Computed values

## rhombohedral Al2YLaO6 (No. 155)
DFT-PBEsol results
lattice parameter a: 5.310 Å
unit cell dimension c: 12.86 Å

## Ge5SiN8 (F-43m)
DFT-PBE results
lattice parameter a: 8.226 Å

## CSi11 (C2)
DFT (r2SCAN) results
lattice parameter a: 11.71 Å
unit-cell edge length b: 5.252 Å
unit cell dimension c: 7.436 Å
ρ: 2.455 g/cm³
mean nearest-neighbour distance: 2.168 Å
mean C–neighbor distance (4 nearest neighbors): 1.971 Å

## monoclinic Ge2SiN4 (No. 9)
DFT-PBEsol results
lattice parameter a: 6.728 Å
unit-cell edge length b: 9.450 Å
unit cell dimension c: 5.788 Å

## ZrO2 (P42/nmc)
DFT-PBE results
lattice parameter a: 3.621 Å
unit cell dimension c: 5.283 Å
ρ: 5.908 g/cm³
mean nearest-neighbour distance: 2.077 Å
smallest interatomic separation: 2.077 Å
measured: a = 3.596, c = 5.177 Å (diffraction), density = 6.1 g/cm³ (tetragonal, high-temperature form)

## Pb2SSe (R-3m), As substituting for Se, 1 in 7
DFT-PBE results
lattice parameter a: 4.306 Å
unit cell dimension c: 21.09 Å
doped-site bond distance d_avg, averaged over the 6 nearest neighbours: 2.986 Å
volumetric strain based on volume per atom: -1.224 %

## zinc-blende GaBi (F-43m), Cd substituting for Ga, 1 in 16
DFT-PBEsol results
lattice parameter a: 6.341 Å
doped-site bond distance d_avg, averaged over the 4 nearest neighbours: 2.825 Å
volumetric strain based on volume per atom: 0.372 %

## gamma-GaSe (No. 160)
PBE+D3(BJ) results
lattice parameter a: 3.780 Å
unit cell dimension c: 23.80 Å
ρ: 5.032 g/cm³
mean nearest-neighbour distance: 2.467 Å
average interlayer spacing: 7.933 Å
measured: a = 3.755, c = 23.92 Å (3-layer polytype); GaSe (phase not stated): density = 5.03 g/cm³ (298 K)

## orthorhombic ThGe2 (No. 65), Ba on the Th site, 25% Ba substitution
DFT (r2SCAN) results
lattice parameter a: 4.045 Å
unit-cell edge length b: 17.51 Å
unit cell dimension c: 4.233 Å
doped-site bond distance d_avg, averaged over the 10 nearest neighbours: 3.359 Å
volumetric strain based on volume per atom: 6.327 %

## orthorhombic Ni2Hf3Si3 (No. 63)
DFT-PBEsol results
lattice parameter a: 3.811 Å
unit-cell edge length b: 9.750 Å
unit cell dimension c: 12.81 Å
measured: a = 3.831, b = 9.862, c = 13.003 Å (diffraction, on the paper's own axes)

## orthorhombic Hg2K (No. 74), Sr on the K site, substituted fraction x = 1/8
DFT (r2SCAN) results
lattice parameter a: 5.149 Å
unit-cell edge length b: 7.919 Å
unit cell dimension c: 9.082 Å
doped-site bond distance d_avg, averaged over the 16 nearest neighbours: 3.787 Å
volumetric strain based on volume per atom: -2.068 %

## Ge3Si5 (Pm), Al substituting for Si (site 5 of 5), 1 in 20
DFT-PBE results
lattice parameter a: 6.846 Å
unit-cell edge length b: 3.958 Å
unit cell dimension c: 6.841 Å
doped-site bond distance d_avg, averaged over the 4 nearest neighbours: 2.460 Å
volumetric strain based on volume per atom: 0.862 %

## ZrTa2C3 (P-3m1), Sc substituting for Zr, 1 in 4
DFT-PBEsol results
lattice parameter a: 3.181 Å
unit cell dimension c: 7.831 Å
doped-site bond distance d_avg, averaged over the 6 nearest neighbours: 2.304 Å
volumetric strain based on volume per atom: -0.449 %

## chalcopyrite InCuS2 (No. 122), Zn on the In site, substituted fraction x = 1/8
DFT-PBE results
lattice parameter a: 5.535 Å
unit cell dimension c: 11.21 Å
doped-site bond distance d_avg, averaged over the 4 nearest neighbours: 2.381 Å
volumetric strain based on volume per atom: -1.786 %

## monoclinic NbZrTi2Si8 (No. 8), As on the Si site (site 3 of 6), substituted fraction x = 1/32
DFT-PBEsol results
lattice parameter a: 7.126 Å
unit-cell edge length b: 7.188 Å
unit cell dimension c: 7.136 Å
doped-site bond distance d_avg, averaged over the 6 nearest neighbours: 2.556 Å
volumetric strain based on volume per atom: 0.533 %

## ZnTe, Cl on the Te site, substituted fraction x = 1/16
DFT-PBE results
lattice parameter a: 6.191 Å
doped-site bond distance d_avg, averaged over the 4 nearest neighbours: 2.757 Å
volumetric strain based on volume per atom: 0.574 %